Calculated properties

Task: estimate the DFT (PBEsol) result for TiSiC2 (R3m) (-2% isotropic strain within the (0001) plane) (remark: doubtful).
Answer: mean electron mass 0.70 m_e

Task: estimate the DFT (PBE) result for an atomically thin sheet of Mo2SeTe3 (uniaxially strained by +0.5% along a shortest lattice vector).
Answer: energy relative to the unstrained cell 0.171 meV/atom and uniaxial stress, positive in tension 0.413 N/m

Q: What does EAM (force field) give for AgCuAl (P3m1)?
A: The shear modulus (Hill average) is 37.21 GPa, the Young's modulus (Hill average) is 101.2 GPa, the elastic constant C11 is 180.6 GPa, the elastic constant C12 is 95.31 GPa, the elastic constant C13 is 84.26 GPa and the elastic constant C33 is 192.5 GPa.

Q: What does HSE06@PBE give for a sheet of WSeTe (+1.5% uniaxial strain along a shortest lattice vector) (remark: doubtful)?
A: The ionization energy is 5.4 eV.

Q: What does DFT (PBE) give for MgMn2Se3 (Cmcm) (-1.5% isotropic strain within the (001) plane)?
A: The volume is 19 Å³/atom.

Task: estimate the Stillinger-Weber (force field) result for Zn4SSe3 (R3m) (remark: without LO-TO splitting).
Answer: top optical phonon 440 cm-1

Q: What does PBE+D3(BJ) give for InGa3Se4 (P3m1)?
A: The hole mass (harmonic mean over directions) is 0.171 m_e.

Q: What does DFT (PBEsol) give for Cu3Au-type MnNi3?
A: The density is 8.910 g/cm³, the mean distance to the nearest neighbour is 2.478 Å, the lattice constant a is 3.505 Å and the mean distance from the Mn site to its 12 nearest neighbours is 2.478 Å.
In the lab, it shows a = 3.59 Å (295 K).

Task: estimate the DFT (PBE) result for LiInO2 (P6_3/mmc).
Answer: volume 14 Å³/atom

Task: estimate the DFT (r2SCAN) result for Si7Ge3Sn4 (R3m).
Answer: density of states within about 0.4 eV of the Fermi level 0.097 states/eV per atom

Q: What does PBE+D3(BJ) give for TaVSe2Te2 (P-6m2) (at the lattice parameters of TaNbSe2Te2)?
A: The mean distance to the nearest neighbour is 2.659 Å and the mean distance from the V site to its 6 nearest neighbours is 2.542 Å.

Task: estimate the DFT (PBEsol) result for Te2V2O9 (Fdd2) (+1.5% isotropic strain within the (001) plane).
Answer: energy relative to the unstrained cell 0.811 meV/atom and mean in-plane stress, positive in tension 0.993 GPa

Q: What does SCAN give for an atomically thin sheet of WTe2?
A: The mean in-plane Young's modulus of the sheet is 94.23 N/m.

Task: estimate the PET-OMat-S+D3(BJ) (machine-learned potential) result for InAlP2 (P-4m2) (uniaxial strain ε = +1.6% along [001]).
Answer: volume 23 Å³/atom

Task: estimate the DFT (LDA) result for an atomically thin sheet of TaSnS3Se.
Answer: work function 5.5 eV

Q: What does hybrid DFT (HSE06) give for BaSrPb2O6 (P4/mmm)?
A: The theoretical band gap is 0.0 eV.